Simulation summary

Compound; Symmetry; System; Theory; Result; expt.
LiAgCrO4; I-4; -; SG4; computed band gap 1.50 eV; -
TaTl₂KSe₄; I4̄2m, tetragonal; -; DFT-r2SCAN; "second-order elastic constant C13 8.95 GPa; second-order elastic constant C33 34.35 GPa; second-order elastic constant C44 2.00 GPa; ν_VRH 0.376"; -
Ba₃MgTa₂O₉ (barium magnesium tantalate); P3̄m1, trigonal; -; AM05; cell volume per atom 13.6 Å³/atom; volume = 13.65 Å³/atom (diffraction)
C6H8Br2N2Ni; P2/c; on the lattice of C6H8Cl2N2Ni; rSCAN; computed lowest direct bandgap 1.039 eV; -